| Formula | Space group | Case | Method | Result | expt. |
|---|---|---|---|---|---|
| Rb₃Ta₂AsS₁₁ | Cc | based on the r²SCAN-rVV10 crystal structure | G0W0@HSE06 | computed band-gap energy 3.56 eV | optical gap 2.21 eV (powder, electronic absorption spectroscopy) |
| defect chalcopyrite mercury gallium sulfide | I-4 | - | vdW-DF3-opt2 | computed band-gap energy 1.50 eV | band gap 2.84 eV (single crystal, photoelectric measurements) |
| filled skutterudite EuOs₄Sb₁₂ | - | - | BLYP | magnetization M 0.36 μB per atom | saturation moment per atom 0.353 μB (filled skutterudite, single crystal, printed per Eu) |
| FeB-type hafnium monosilicide | - | - | rVV10 | length of lattice vector a 6.928 Å; lattice parameter b 3.798 Å; unit cell dimension c 5.267 Å | a = 6.889, b = 3.772, c = 5.223 Å (diffraction, on the paper's own axes) |